monoclinic Nb3LiO8 (space group P2_1/c, monoclinic)
functional: HSE06+D3
volume per atom: 11.1 Å³ per atom
measured: volume 11.39 Å³/atom (diffraction)

hexagonal GaS
functional: r2SCANh
rigidity modulus μ of the isotropic aggregate: 17.1 GPa
tensile modulus (isotropic): 42.2 GPa
orientation-averaged Poisson's ratio: 0.229
stiffness matrix element C11: 120 GPa
stiffness matrix element C12: 30.5 GPa
stiffness matrix element C13: 5.0 GPa
measured: C11 122 GPa (Brillouin scattering by Polian et al.), C12 35.7 GPa (single crystal), C13 15 GPa (295 K, ultrasound)

CeS (space group Fm-3m)
functional: revPBE
stiffness matrix element C33: 202 GPa
stiffness matrix element C44: 30.1 GPa
stiffness matrix element C66: 30.1 GPa

orthopyroxene MnGeO3
functional: r2SCAN+D4
remark: in its own antiferromagnetic order
net magnetic moment μ: 0.00 μB/atom